LaPbO2F in P21/m
functional: SevenNet-0 (machine-learned potential)
remark: without LO-TO splitting
highest zone-center phonon frequency: 458 cm⁻¹

cubic antiperovskite SnSr3O, biaxially strained by +2.4% in the (001) plane, cell otherwise fixed
functional: LDA
energy relative to the unstrained cell: 11.37 meV/atom
mean in-plane stress, positive in tension: 2.840 GPa

Ga2Sb in P63/mmc, uniaxially strained by -1.2% along [0001]
functional: HSE06
volume: 21.6 Å³ per atom

SbAsOS2 in Cmc21
functional: BEEF-vdW
remark: doubtful: it relaxed to a cell whose proportions differ from the given one's by over 8%
hole mass (harmonic mean over directions): 0.644 m_e
energy of mixing from As2OS2 and Sb2OS2 in the Cmc21 structure: -1.027 meV/atom

LuYTa2O8 in P2
functional: PBEsol
static dielectric constant: 17.2

rock-salt HfN in Fm-3m, -2.4% uniaxial strain along [111]
functional: PBEsol+SOC
volume: 11.3 Å³ per atom
experiment: unstrained HfN (Fm-3m): volume = 11.53 Å³/atom (diffraction)

Pd2CaPAs in I4mm
functional: LDA (VWN)
density of states within about 0.2 eV of the Fermi level: 0.385 states/eV per atom

SnAu2Sb in R-3m, biaxially strained by +1.5% in the (11-20) plane, cell otherwise fixed
functional: r2SCAN
computed band gap: 0.00 eV

AlGaHfTi in Pmmm
functional: r2SCAN
density: 7.874 g/cm³
mean distance to the nearest neighbour: 2.884 Å
lattice constant a: 4.070 Å
lattice constant b: 4.088 Å
lattice constant c: 4.095 Å
mean distance from the Hf site to its 12 nearest neighbours: 2.888 Å

Ti2Y in R-3m, in the unit cell of YSc2
functional: rSCAN
computed band gap: 0.00 eV

SrMgSe2 in R-3m, +1% biaxial strain in the (0001) plane
functional: LDA
volume: 24.3 Å³ per atom

Zn2AgCuRb2Se4 in C2/m
functional: HSE06
highest zone-centre vibration of the computed cell: 302.6 cm⁻¹

Cu2BaO2 in I41/amd
functional: LDA
volume: 15.5 Å³ per atom
experiment: volume = 16.48 Å³/atom (diffraction)

HfBa2S4 in I4/mmm, -1.5% biaxial strain parallel to (001)
functional: PBEsol
remark: doubtful
mean electronic relative permittivity: 7.574
long-wavelength refractive index (mean over directions): 2.752

ZnNiSi in P42/mmc
functional: SCAN
density of states within about 0.2 eV of the Fermi level: 0.460 states/eV per atom

LaNiCuGa in R3m, -3% uniaxial strain along [1-100]
functional: LDA
density of states within about 0.2 eV of the Fermi level: 0.721 states/eV per atom
mean Fermi velocity: 4.017 10⁵ m/s